DFT results

We ran rev-vdW-DF2 on Bi2Se2Te (R3m) (+1% biaxial strain in the (0001) plane) and found that its atomic volume is 31.1 A^3/atom. Experiment gives unstrained Bi2Se2Te (R-3m) a volume of 29.43 Å³/atom (diffraction).
When W2CoRh (P1) is calculated with r2SCAN meta-GGA, the a is 5.113 angstrom, the lattice parameter b is 5.432 angstrom, the unit-cell edge length c is 6.927 angstrom, the volumetric mass density is 15.91 g/cm³ and the average distance from each atom to its closest neighbor is 2.649 angstrom.